First-principles data

r2SCAN predicts that ilmenite-type ZnTiO3 (space group R-3) has a volume per atom of 10.3 Å³ per atom.
r2SCAN gives CeGe7O16 (space group P1, #1) a volume per atom of 15.8 Å³ per atom.
r²SCAN+rVV10 gives Ba4PtSe3 (space group Pm-3m, #221) a volume per atom of 35.1 Å³ per atom.
r2SCAN gives Th5Pd2Au (space group I4/mcm, #140) a volume per atom of 26.5 Å³ per atom.
r2SCAN gives NaMg6Hf11Cd3ZnB30 (space group P31m, #157) a volume per atom of 12.4 Å³ per atom.
r2SCAN gives hollandite BaRu6O12 (space group P4/n, #85) a volume per atom of 12.2 Å³ per atom.
HSE06 gives YMnFeO4 (space group P21/c, #14) a volume per atom of 12.8 Å³ per atom.
r2SCAN predicts that Ti2Ga2Al5 (space group I4/mmm, #139) has a volume per atom of 15.9 Å³ per atom.
r²SCAN+rVV10 gives Rb2YHfO3N (space group Cmce, #64) a volume per atom of 16.1 Å³ per atom.
r2SCAN predicts that Li2MgHf2N4 (space group P3m1) has a volume per atom of 11.1 Å³ per atom.
r²SCAN+rVV10 predicts that LaTh2ON3 (space group R-3m, #166) has a volume per atom of 16.9 Å³ per atom.
r²SCAN+U predicts that Mn4Sb2O9 (space group Pbcn, #60) has a volume per atom of 11.9 Å³ per atom.
r²SCAN+rVV10 predicts that NaMg2InTe4 (space group I-42m, #121) has a volume per atom of 35.4 Å³ per atom.
r2SCAN gives Hf3C2N (space group P-3m1, #164) a volume per atom of 12.2 Å³ per atom.
r²SCAN+rVV10 gives NaPb12MoS14 (space group R-3, #148) a volume per atom of 25.4 Å³ per atom.
r2SCAN predicts that TiTa4C5 (space group I4/m, #87) has a volume per atom of 10.9 Å³ per atom.
HSE06 gives In2AlBAs4 (space group I-4, #82) a volume per atom of 22.5 Å³ per atom.
r²SCAN+rVV10 gives Li3GeS (space group R-3m, #166) a volume per atom of 16.2 Å³ per atom.
r2SCAN gives Hf3Pd3Sb4 (space group I-43d, #220) a volume per atom of 20.6 Å³ per atom.
r2SCAN gives YTiGe (space group I4/mmm, #139) a volume per atom of 21.2 Å³ per atom. In the lab, it shows a volume of 20.85 Å³/atom (diffraction).
r2SCAN predicts that Sr3Ni6As2P4 (space group Immm, #71) has a volume per atom of 17.3 Å³ per atom.
r²SCAN+D4 gives Ga2Cr7Te16 (space group R-3m, #166) a volume per atom of 27.3 Å³ per atom.
r2SCAN predicts that Ti5N4 (space group P-1, #2) has a volume per atom of 10.5 Å³ per atom.
r2SCAN gives Ba3P2Te6 (space group R-3c, #167) a volume per atom of 39.6 Å³ per atom.